{"formula": "c-BN", "xc": "PET-MAD, harmonic, on a structure that the potential relaxed and DFT didn't", "remark": "without LO-TO splitting", "top zone-centre optical mode [cm^-1]": 1021, "measured": "highest zone-centre phonon 1054 cm⁻¹"}
{"formula": "ZnCs2Ge3Se8", "sg": "P2_12_12_1", "xc": "PBEsol", "lattice parameter a [Å]": 7.550, "cell parameter along the b axis [Å]": 12.633, "lattice constant c [Å]": 17.544, "measured": "a = 7.576, b = 12.619, c = 17.654 Å (293 K, diffraction, on the paper's own axes)"}